DFT results

Q: What does GGA-PBEsol give for SrCu₂SiAs in I4mm, #107?
A: The heat of formation is -0.50 eV/atom.

Q: What does rVV10 give for InSbTe₃ in R3m, #160 (+1.5% shear strain between [1-100] and [0001]) (remark: without LO-TO splitting)?
A: The highest-frequency Γ mode without LO–TO splitting is 149 1/cm.

Task: estimate the PBEsol+D3(BJ) result for K2HgSnSe4 in I-42m (-1.5% biaxial strain in the (001) plane).
Answer: E(ε) − E(0) 2.536 meV per atom and ⟨σ∥⟩ (tension positive) -0.976 GPa

Q: What does GGA-PBEsol give for Ti₂Mo₂CN in Imm2, #44?
A: The bulk modulus B0 is 214 GPa.

Task: estimate the r²SCAN result for NiSi₂P₃ in Imm2, #44 (+3% uniaxial strain along [100]).
Answer: distance from phosphorus to the furthest atom in its first coordination sphere 2.282 Å and mean lateral strain ε_lat -0.770 %

Task: estimate the r²SCAN result for MgZnHgO3 in P2/m (-2% uniaxial strain along [001]) (remark: without LO-TO splitting).
Answer: highest-frequency Γ mode without LO–TO splitting 690 1/cm

Task: estimate the HSE06+D3(BJ) result for NaSbOCl₄ in C2/m, #12.
Answer: theoretical min. direct gap 3.132 eV, G_Hill 16.35 GPa, Young's modulus (Voigt–Reuss–Hill average) 41.56 GPa and ν (Hill average) 0.271

Q: What does vdW-DF2 give for intermetallic ZrV₂Al₂ in P4/mbm, #127?
A: The heat of formation is -0.17 eV/atom.

Task: estimate the optB88-vdW result for gallium arsenide (GaAs) in Cmc2₁, #36.
Answer: cell volume per atom 24.1 Å³ per atom
In the lab, GaAs (F-43m) shows a volume of 22.59 Å³/atom (diffraction).

Task: estimate the HSE06+D3 result for B₄Se₄ClF₃ in Amm2, #38.
Answer: cell volume per atom 23.2 Å³ per atom

Task: estimate the GGA-PBEsol result for Hf₄AuC₂S in P6̄m2, #187 (remark: without LO-TO splitting).
Answer: highest-frequency Γ mode without LO–TO splitting 588 1/cm

Q: What does HSE give for HfZrGe2O8 in I-4?
A: The theoretical E_gap is 5.93 eV.

Task: estimate the r²SCAN result for the barium calcium bromide BaCa₂Br₆ in P3̄1m, #162.
Answer: cell volume per atom 37.0 Å³ per atom

Task: estimate the HSE result for the titanium tantalum nitride Ti₃TaN₂ in Imm2, #44 (remark: doubtful: the average over energy may be far from the value at the Fermi level itself, and can even change the other way).
Answer: D(E) averaged from about 0.2 eV below to about 0.2 eV above EF 0.385 states/eV per atom

Task: estimate the GGA-PBEsol result for intermetallic Mg₆ZnAl in Pm3̄, #200.
Answer: intrinsic resistivity at 300 K 12.1 μΩ-cm

Q: What does SevenNet-l3i5 (machine-learned potential) give for intermetallic SrPd₇ in Fm3̄m, #225?
A: The cell volume per atom is 17.0 Å³ per atom.

Task: estimate the PET-MAD-S 1.6 (machine-learned potential) result for BaAgCuSi in R3m.
Answer: heat of formation -0.22 eV/atom

Q: What does GGA-PBEsol give for SrCd2Br5Cl in Cm?
A: The heat of formation is -1.43 eV/atom.

Q: What does r²SCAN give for In₄S₂Te₃Se in P1, #1 (-2% biaxial strain in the (010) plane)?
A: The E(ε) − E(0) is 3.058 meV per atom and the ⟨σ∥⟩ (tension positive) is -0.756 GPa.

Task: estimate the GGA-PBEsol result for Al2AsSb in P3m1.
Answer: c13 30.79 GPa, c33 127.2 GPa, c44 25.98 GPa, ν (Hill average) 0.275, HV (empirical estimate) 4.876 GPa and polycrystalline P-wave velocity 5.087 km s⁻¹

Task: estimate the SevenNet-l3i5 (machine-learned potential) result for intermetallic Hf₃In₃Al₂ in P6̄2m, #189 (remark: doubtful: it relaxed to a cell whose proportions differ from the given one's by over 8%).
Answer: heat of formation -0.20 eV/atom

Task: estimate the GGA-PBEsol result for Li₂AgSbS₄ in I4̄2m, #121.
Answer: theoretical min. direct gap 1.321 eV

Q: What does DFT-LDA give for B₂NAs in R3m, #160 (on the lattice of B2NP)?
A: The D(E) averaged from about 0.2 eV below to about 0.2 eV above EF is 0.067 states/eV per atom.

Task: estimate the GGA-PBEsol result for the magnesium cadmium zinc oxide Mg₂CdZn₂O₅ in I4̄m2, #119.
Answer: c13 114.1 GPa, c33 145.2 GPa, c44 53.74 GPa, ν (Hill average) 0.372, polycrystalline P-wave velocity 5.932 km s⁻¹ and transverse acoustic velocity vT in polycrystalline form 2.680 km s⁻¹